DFT results

* GdInTm (space group P63/mmc, no. 194): PET-OMat-S (machine-learned potential) average volume per atom 28.3 Å³ per atom
* ordered GeS0.2Se0.4Te0.4 (space group R3m, no. 160): MACE-MPA-0 (machine-learned potential) average volume per atom 23.8 Å³ per atom
* C2N2Nb3V (space group P3m1, no. 156): r²SCAN average volume per atom 10.6 Å³ per atom
* Cu3Ir (space group Pm-3m, no. 221): r2SCAN+rVV10 average volume per atom 12.2 Å³ per atom
* ordered Cd0.5Hg0.25Mg0.25Se (space group Pmm2, no. 25): HSE average volume per atom 28.4 Å³ per atom
* Mg2PdAg (space group Fm-3m): r²SCAN average volume per atom 16.8 Å³ per atom
* AlW2 (space group I4/mcm, no. 140): HSE average volume per atom 15.2 Å³ per atom
* Se5S3 (space group P1), at 2 GPa: r2SCAN+D3(BJ) average volume per atom 24.8 Å³ per atom
* K2RbBiF6 (space group R3): r²SCAN average volume per atom 20.7 Å³ per atom
* Na2TiTeO6 (space group R3): MACE-MPA-0 (machine-learned potential) average volume per atom 12.9 Å³ per atom
* rocksalt OSr: GGA-PBEsol average volume per atom 16.8 Å³ per atom; vs experiment: volume = 17.01 Å³/atom (diffraction)
* SnHg2ZnTe4 (space group P3m1): r2SCAN0 average volume per atom 35.3 Å³ per atom